{"compound": "Ti3Nb4N7", "space_group": "R-3m", "system": "at 6 GPa", "method": "PBEsol", "average volume per atom [Å³/atom]": 9.8}
{"compound": "Sr2CaGa2P4", "space_group": "P1, #1", "system": "uniaxial strain ε = +1.5% along [100]", "method": "PBEsol", "average volume per atom [Å³/atom]": 23.6}
{"compound": "NpCuAsO", "space_group": "P4/nmm, #129", "method": "MACE-MPA-0 (machine-learned potential)", "average volume per atom [Å³/atom]": 15.8}
{"compound": "YPd2Al", "space_group": "P63/mmc", "system": "+2% biaxial strain in the (0001) plane", "method": "r2SCAN+D3(BJ)", "average volume per atom [Å³/atom]": 18.8}
{"compound": "beta-CuCNS", "space_group": "R3m, #160", "method": "r2SCAN", "average volume per atom [Å³/atom]": 16.9, "lab value": "CuCNS (Pbca): volume 16.53 Å³/atom (diffraction)"}
{"compound": "SrNi2P2", "space_group": "I4/mmm, #139", "system": "(110) plane strained biaxially by +1.2%", "method": "PBEsol", "average volume per atom [Å³/atom]": 16.2}
{"compound": "Ni12AlSi3", "space_group": "P4/mmm", "method": "r2SCAN", "average volume per atom [Å³/atom]": 10.5}
{"compound": "Ti2PdNi3Al2", "space_group": "P3m1", "system": "+2% uniaxial strain along [1-100]", "method": "PBEsol", "average volume per atom [Å³/atom]": 13.7}
{"compound": "Zr4VMo5Ir2", "space_group": "Amm2, #38", "method": "r2SCAN", "average volume per atom [Å³/atom]": 17.6}
{"compound": "HfZrO2Se2", "space_group": "Pmm2, #25", "system": "pressurized to 8 GPa", "method": "rSCAN", "average volume per atom [Å³/atom]": 18.5}
{"compound": "InAl4As4Sb", "space_group": "R3m", "system": "-1% biaxial strain in the (0001) plane", "method": "MACE-MPA-0 (machine-learned potential)", "average volume per atom [Å³/atom]": 25.3}
{"compound": "C2H9N4Te4P", "space_group": "Cc, #9", "method": "PET-OMat-S+D3(BJ) (machine-learned potential)", "average volume per atom [Å³/atom]": 15.8}
{"compound": "LaYScAlO6", "space_group": "R3, #146", "system": "(0001) plane strained biaxially by +0.8%", "method": "PBEsol", "average volume per atom [Å³/atom]": 11.8}
{"compound": "TiWCo5RuAl4", "space_group": "Pmmm, #47", "method": "PBEsol", "average volume per atom [Å³/atom]": 12.3}
{"compound": "Fe3Al3Si", "space_group": "R-3m", "method": "r2SCAN", "average volume per atom [Å³/atom]": 12.4}
{"compound": "CsRbK4Cl6", "space_group": "C2/m, #12", "method": "HSE06", "average volume per atom [Å³/atom]": 34.6}
{"compound": "TcPt3O6", "space_group": "Cmmm, #65", "method": "PBEsol", "average volume per atom [Å³/atom]": 11.2}
{"compound": "ZnSe", "space_group": "P42/mnm, #136", "system": "(100) plane strained biaxially by +1.5%", "method": "Stillinger-Weber (force field)", "average volume per atom [Å³/atom]": 25.5, "lab value": "unstrained ZnSe (F-43m): volume 22.76 Å³/atom (diffraction)"}
{"compound": "Tl4IrS4", "space_group": "C2/m, #12", "method": "PBEsol", "average volume per atom [Å³/atom]": 22.2}
{"compound": "CdS", "space_group": "P42/mnm, #136", "method": "r2SCAN", "average volume per atom [Å³/atom]": 26.6, "lab value": "CdS (F-43m): volume 24.81 Å³/atom (diffraction)"}
{"compound": "Pt7Al", "space_group": "Fm-3m, #225", "method": "PET-OMAD-S (machine-learned potential)", "average volume per atom [Å³/atom]": 14.8}
{"compound": "C18H10S4", "space_group": "P-1, #2", "system": "pressurized to 6 GPa", "method": "r2SCAN+rVV10", "average volume per atom [Å³/atom]": 9.4}
{"compound": "W2ZrS2Se4", "space_group": "P3m1, #156", "method": "r2SCAN+D3(BJ)", "average volume per atom [Å³/atom]": 21.5}
{"compound": "TiVNiSi3", "space_group": "Amm2, #38", "method": "PBEsol", "average volume per atom [Å³/atom]": 12.7}
{"compound": "CrSi2", "space_group": "Fddd, #70", "method": "r2SCAN", "average volume per atom [Å³/atom]": 11.6, "lab value": "CrSi2 (P6422): volume 12.02 Å³/atom (diffraction)"}
{"compound": "CrMn2Br6", "space_group": "C2/m", "method": "r2SCAN+rVV10", "average volume per atom [Å³/atom]": 26.6}
{"compound": "tetragonal CsAuBr3 perovskite", "space_group": "I4/mmm, #139", "method": "MACE-MPA-0+D3(BJ) (machine-learned potential)", "average volume per atom [Å³/atom]": 34.8}
{"compound": "PbAg2GeO4", "space_group": "I222, #23", "system": "pressurized to 16 GPa", "method": "SevenNet-0 (machine-learned potential)", "average volume per atom [Å³/atom]": 13.3}
{"compound": "TiVSn2S8", "space_group": "P2/m", "system": "+2% biaxial strain in the (001) plane", "method": "r2SCAN+D3(BJ)", "average volume per atom [Å³/atom]": 21.5}
{"compound": "Ni2CoGaO6", "space_group": "R3, #146", "method": "PBEsol", "average volume per atom [Å³/atom]": 8.9}
{"compound": "Ni2Au3CuSn6", "space_group": "P-31m, #162", "system": "(0001) plane strained biaxially by -0.5%", "method": "PBEsol", "average volume per atom [Å³/atom]": 19.4}
{"compound": "Cs2AgCl", "space_group": "Cmcm, #63", "method": "LDA", "average volume per atom [Å³/atom]": 38.6}